Task: estimate the PET-OMat-S (machine-learned potential) result for Pd$_{2}$InGaSn$_{2}$ (P-4m2).
Answer: mean atomic volume 22 A^3/atom

Q: What does TM give for LaSbO$_{4}$ (C2/c)?
A: The enthalpy of formation is -2.5 eV per atom.

Q: What does PET-MAD-S 1.6 (machine-learned potential) give for ZnCd2Al2Se6 (P1)?
A: The enthalpy of formation is -0.9 eV per atom.

Q: What does DFT-LDA give for Zr$_{2}$CO (R3m) (fixed Ti$_{2}$CO cell)?
A: The density of states within about 0.2 eV of the Fermi energy is 0.150 states/eV per atom and the average electron speed at the Fermi level is 5.680 10⁵ m/s.

Task: estimate the HISS+SOC result for Al$_{7}$P$_{2}$Sb$_{5}$ (R3m) (fixed Ga$_{7}$P$_{2}$Sb$_{5}$ cell).
Answer: calculated E$_{gap}$ 1.0 eV

Task: estimate the rVV10 result for Hg2At3Br (Cm).
Answer: longitudinal wave velocity of the polycrystalline aggregate 1.625 km/s, polycrystalline transverse sound velocity 0.803 km/s and Debye temperature Θ$_{D}$ from the average sound velocity 78.96 K

Task: estimate the HSE06 hybrid DFT result for Mg3ZnO4 (P-6m2) (+1.5% biaxial strain in the (0001) plane).
Answer: calculated E$_{gap}$ 3.9 eV

Q: What does vdW-DF-cx give for Mg$_{2}$ZnO$_{3}$ (Immm)?
A: The mean atomic volume is 11 A^3/atom.

Q: What does DFT (PBEsol) give for Ge$_{2}$Si$_{3}$C$_{2}$ (R3m) (at 4 GPa)?
A: The lowest Γ-point phonon frequency excluding acoustic modes (imaginary reported as negative) is 29.93 cm-1.

Q: What does HSE06 hybrid DFT give for GaAlNP (P3m1) (under uniaxial strain of -2.25% in the [11-20] direction, other dimensions fixed)?
A: The energy relative to the unstrained structure is 4.875 meV per atom and the longitudinal stress in uniaxial tension (+) or compression (−) is -4.601 GPa.

Task: estimate the r2SCAN meta-GGA result for KFeF$_{6}$ (R-3m) (remark: doubtful).
Answer: effective mass of electrons 5.90 m0

Experimentally, Al0.5In0.5P (alloy, F-43m) has a smallest direct gap of 2.69 eV (film, 5 K).
Q: What does HSE06 hybrid DFT give for CuPt-type InAlP$_{2}$?
A: The calculated E$_{gap}$ is 2.1 eV.

Q: What does DSH give for CaZn$_{3}$Se$_{3}$Te (R3m)?
A: The calculated E$_{g}$^dir is 2.340 eV.

Task: estimate the r²SCAN+D3(BJ) result for La$_{2}$Al$_{3}$Ga (Pmm2) (fixed La$_{2}$Al$_{3}$Si cell) (remark: doubtful).
Answer: density of states within about 0.2 eV of the Fermi energy 0.566 states/eV per atom

Q: What does HISS give for Ti$_{2}$Co (I4/mmm) (at 8 GPa)?
A: The density of states within about 0.2 eV of the Fermi energy is 0.465 states/eV per atom, the spin polarization near the Fermi level is 21.16 % and the largest local magnetic moment (spin contribution) is 1.638 Bohr magnetons.

Q: What does DFT (PBEsol) give for ZrTiMo$_{2}$N$_{4}$ (Pmmm)?
A: The bulk modulus is 317 GPa.